Formula; System; measured; Functional; Volume [Å³/atom]
β-Li3Sb; -0.5% [111] uniaxial strain; unstrained Li3Sb (Fm-3m): volume 17.75 Å³/atom (diffraction); DFT (LDA); 16